Simulation summary

When Al3 N4 Sc1 [Cm, #8] (ε_biax = +2% in the (100) plane) is calculated with DFT-PBEsol, the calculated minimum direct band gap is 3.294 eV.
We ran DFT-r2SCAN on B4PN3 [P-43m] and found that its calculated minimum direct band gap is 1.885 eV.
When In1 Li2 O4 Sc1 [I-4m2, #119] is calculated with DFT-PBE, the calculated minimum direct band gap is 3.157 eV.
We ran HSE03 on wurtzite CdO [P63mc] and found that its calculated minimum direct band gap is 0.897 eV. Measurements on CdO (Fm-3m) find a smallest direct gap of 2.2 eV.
We ran r²SCAN+D3(BJ) on demicheleite-(Cl) (BiSCl) [Pnma] (-0.5% biaxial strain in the (001) plane) and found that its calculated minimum direct band gap is 2.291 eV. As measured, unstrained BiSCl (Pnma) has a band gap of 1.89 eV (experimental value quoted from Springer Materials).
We ran DFT-HSE06 on Cd2 Mg1 S4 Zn1 [Pmmm, #47] and found that its calculated minimum direct band gap is 1.401 eV.
We ran r²SCAN+rVV10 on O5 Sb1 Ta1 [Cmmm, #65] and found that its calculated minimum direct band gap is 1.194 eV.
We ran DFT-PBE on Bi4 Ge1 Te7 [P-3m1, #164] and found that its calculated minimum direct band gap is 0.419 eV. In the lab, Bi4 Ge1 Te7 (P-3m1) shows a band gap of 0.21 eV (electrical resistivity).
When Hf2S3Se [P3m1] is calculated with B3LYP, the calculated minimum direct band gap is 2.585 eV.
We ran HSE06@PBE on SnSiO4 [P2] (at 1.5 GPa) and found that its calculated minimum direct band gap is 4.037 eV.
We ran DFT-HSE06 on a sheet of SnCdSSe (remark: doubtful) and found that its calculated minimum direct band gap is 0.886 eV.
When wurtzite AlP [P63mc] is calculated with DFT (LDA), the calculated minimum direct band gap is 2.342 eV. In experiments on AlP (zincblende, F-43m), the smallest direct gap is 3.63 eV (at zone centre, extrapolated to 0 K).
We ran HSEsol on Ga3 In3 Se5 Te1 [Cm, #8] and found that its calculated minimum direct band gap is 1.086 eV.
We ran HSE06@PBE on 2H-gallium phosphide (ε_biax = -1% in the (0001) plane) and found that its calculated minimum direct band gap is 2.215 eV. Experiment gives GaP (P63mc) a band gap of 2.19 eV (nanostructure, film, 10 K, photoluminescence excitation).
When pyrite-type magnesium ditelluride (ε_biax = -0.75% in the (111) plane) is calculated with DFT (LDA), the calculated minimum direct band gap is 0.901 eV.
When LiBiO3 (lithium bismuthate) [R-3c, #167] (with the lattice vectors of LiNbO3) is calculated with DFT-HSE06, the calculated minimum direct band gap is 2.555 eV. In experiments on unstrained LiBiO3 (Pccn), the optical gap is 1.7 eV (diffuse reflectance).
When a nanosheet of Al1 B3 N2 P2 (in-plane εxx = εyy = +3%) is calculated with DFT-PBEsol, the calculated minimum direct band gap is 2.339 eV.
When cubic BaZrO3 [Pm-3m] (at 4 GPa) is calculated with DFT-PBE, the calculated minimum direct band gap is 3.423 eV. Experiment gives BaZrO3 (cubic perovskite, Pm-3m) at ambient pressure a smallest direct gap of 5.3 eV (Γ-Γ).
When Ga1 In1 N2 [R3m, #160] is calculated with PBEsol+D3(BJ), the calculated minimum direct band gap is 0.209 eV. In experiments on In0.5Ga0.5N (alloy, wurtzite, P63mc), the band gap is 1.75 eV (film, 295 K, optical absorption).
We ran HSE06@PBE on BaCO3 (barium carbonate) [R32, #155] and found that its calculated minimum direct band gap is 6.056 eV.
We ran DFT-HSE06 on Mo1 S1 Te3 W1 [P3m1, #156] (ε_biax = -1.2% in the (0001) plane) and found that its calculated minimum direct band gap is 0.922 eV.
We ran rSCAN on Ga1 N6 Y5 [P-6m2, #187] and found that its calculated minimum direct band gap is 1.333 eV.
When tetragonal SrHfO3 [I4/mcm] is calculated with DFT-PBEsol, the calculated minimum direct band gap is 4.035 eV. In the lab, SrHfO3 (Pnma) shows a band gap of 6.1 eV (film, spectroscopic ellipsometry).
We ran vdW-DF-C09 on Na1 O6 Sc1 Ti2 [P4/mmm, #123] and found that its calculated minimum direct band gap is 1.937 eV.